[HSE06 hybrid DFT] NbPt2Co (P4/mmm): density of states within about 0.2 eV of the Fermi energy = 0.266 states/eV per atom, average Fermi velocity = 3.906 10⁵ m/s
[SevenNet-l3i5 (machine-learned potential)] Pd2Sn3 (P63/mmc): second-order elastic constant C44 = 15.50 GPa, isotropic Poisson ratio (VRH) = 0.413, isotropic aggregate V_P = 3.379 km/s, v_t (polycrystal) = 1.303 km/s, Θ_D (elastic) = 156.4 K
[r2SCAN meta-GGA] Ag2PdSn (P21/m): minimum first-shell coordination distance d_min of Pd = 2.777 angstrom, longest Pd–neighbour distance in the first coordination sphere = 3.061 angstrom
[r2SCAN+rVV10] Sn5S2Se4Te4 (P3m1): volume per atom = 28.1 A^3/atom
[r2SCAN meta-GGA] PdNiAu6 (I4/mmm), +1% biaxial strain in the (001) plane: lattice constant a = 4.141 angstrom, unit-cell parameter c = 15.31 angstrom, crystal density = 17.04 g/cm^3, average distance from each atom to its closest neighbor = 2.776 angstrom, minimum first-shell coordination distance d_min of Au = 2.733 angstrom, longest Au–neighbour distance in the first coordination sphere = 2.928 angstrom
[HSE06 hybrid DFT] K2MgBr2Cl2 (I4/mmm): m_e* = 0.37 mₑ
[r2SCAN meta-GGA] CoCuNi4Al8 (P2/m): density of states within about 0.4 eV of the Fermi energy = 0.308 states/eV per atom
[r2SCAN+D3(BJ)] W3MoS2Se4Te2 (P3m1) (remark: doubtful: the gap is so narrow that the bands may be crossed or inverted): theoretical minimum direct band gap = 0.153 eV
[GW (G₀W₀@r2SCAN)] CsCuZnSe2 (Cmme): theoretical band gap = 2.94 eV
[HSE06 hybrid DFT] Ru2CoNi2Al3 (R3m), +3% uniaxial strain along [1-100] (remark: doubtful: the cells may be in different spin or electronic states, so their differences needn't come from the stated change): net magnetic moment μ = 0.43 μB/atom
[rMS-RPBEl] InB3N3Sb (P3m1): density of states within about 0.2 eV of the Fermi energy = 0.091 states/eV per atom
[r2SCAN meta-GGA] L12 PtNi3 (Pm-3m), +3% uniaxial strain along [110]: volume per atom = 12.0 A^3/atom
[DSH] SiO2 (P6322), -2.4% uniaxial strain along [11-20], other dimensions held: onset energy of strong light absorption (abs. coeff. 10/μm) = 12.62 eV, spectral reflectance at 589 nm = 2.338 %, n at 589 nm = 1.361, optical extinction coefficient at a wavelength of 589 nm = 0.000, n at 193 nm = 1.400, optical extinction coefficient at a wavelength of 193 nm = 0.000 [measured: unstrained SiO2 (quartz, P3121): refractive index 1.553 (at 589.3 nm, 293 K)]
[CAM-B3LYP] orthoenstatite-type MgGeO3, -2.25% biaxial strain in the (001) plane: theoretical minimum direct band gap = 8.467 eV, strain energy = 8.556 meV per atom, average in-plane stress (σ_xx + σ_yy)/2 (tensile > 0) = -5.521 GPa [measured: unstrained MgGeO3 (Pbca): optical gap 5.68 eV (polycrystal, 295 K, diffuse reflectance)]
[r2SCAN+D3(BJ)] Al2B3N4As (Imm2): lattice constant a = 2.659 angstrom, b-axis length = 2.785 angstrom, unit-cell parameter c = 27.23 angstrom, crystal density = 3.581 g/cm^3, average distance from each atom to its closest neighbor = 1.691 angstrom
[r2SCAN+D3(BJ)] C10H4O2Se4 (P-1), on the lattice of C10H4O2S4: directionally averaged hole effective mass (harmonic mean) = 1.823 mₑ
[r2SCAN meta-GGA] AgAu2AsTe4 (I-42m): volume per atom = 30.9 A^3/atom
[r2SCAN+D4] C14H12O8S4 (P-1), at 3 GPa: volume per atom = 9.4 A^3/atom [measured: C14H12O8S4 (P-1) at ambient pressure: volume 11.43 Å³/atom (100 K, diffraction)]
[DFT-LDA] TeSe2 (C2) (remark: doubtful: it relaxed to a cell whose proportions differ from the given one's by over 8%): volume per atom = 25.3 A^3/atom
[PBEsol+D3(BJ)] MgHg2S3 (P-3m1) (remark: doubtful: it includes the strain energy of another functional's geometry): E_form = -0.63 eV atom⁻¹
[MACE-MPA-0 (machine-learned potential)] Sn2Ge5Se7 (R-3m), -1.5% biaxial strain in the (0001) plane: strain energy = 2.267 meV per atom, average in-plane stress (σ_xx + σ_yy)/2 (tensile > 0) = -1.015 GPa
[DFT (PBEsol)] Sr2YBiO2Te3 (Cm), +2.4% biaxial strain in the (001) plane: theoretical band gap = 1.80 eV
[RPA@r2SCAN] W3In (P4/mmm): E_form = 0.46 eV atom⁻¹
[rVV10] C8H14O4 (P1) (remark: doubtful): m_e* = 6.53 mₑ